formula & symmetry & case & theory & remark & result & expt. \\
\hline
tetragonal SrLaGaO4 & I4mm & - & HSE06 & doubtful & hole mass (harmonic mean over directions) 2.294 m_e & - \\
L10 VRh & - & +2% uniaxial deformation along [100] & PET-OMat-S (machine-learned potential) & - & volume 13.8 Å³/atom & unstrained VRh (P4/mmm): volume 13.58 Å³/atom (diffraction) \\
tetragonal Ta4N5 & I4/m & - & r²SCAN+rVV10 & - & density of states within about 0.2 eV of the Fermi level 0.163 states/eV per atom & - \\
monoclinic ScBiO3 & Cc & +1.5% uniaxial deformation along [001] & HSE06 & - & computed band gap 3.84 eV & - \\
monoclinic IrPd3Ge4 & Pm & - & PBEsol & - & density of states within about 0.2 eV of the Fermi level 0.260 states/eV per atom & - \\
CdHg3S2TeSe & Imm2 & Imm2 order with 50% unlike pairs & sX-LDA & doubtful: it includes the strain energy of another functional's geometry & energy relative to the Amm2 order -6.902 meV/atom & - \\
tetragonal HfZr4N4 & I4/m & - & PET-OMat-S (machine-learned potential) & - & energy of formation -1.65 eV/atom & - \\
tetragonal U4Te3O4 & I4/mmm & +4.5% strain along the [001] axis, no transverse cell relaxation & r2SCAN & - & net moment 0.91 μB/atom & - \\
monoclinic Pt3TeSe3S2 & Cm & - & HSE06 & - & density of states within about 0.2 eV of the Fermi level 0.090 states/eV per atom & - \\
monoclinic Na2LaYSe4 & P2/m & - & PBEsol & - & lowest optical phonon at the zone centre (negative if imaginary) 58.71 cm⁻¹ & - \\
Ag2HfSO6 & Fm-3m & at 7.5 GPa & HSE06 & - & computed smallest direct gap 4.569 eV; hole mass (harmonic mean over directions) 2.482 m_e & - \\
monoclinic Au2CuGa4 & C2/m & at 1 GPa & PBEsol & doubtful & lattice constant c 5.572 Å; density 10.29 g/cm³ & - \\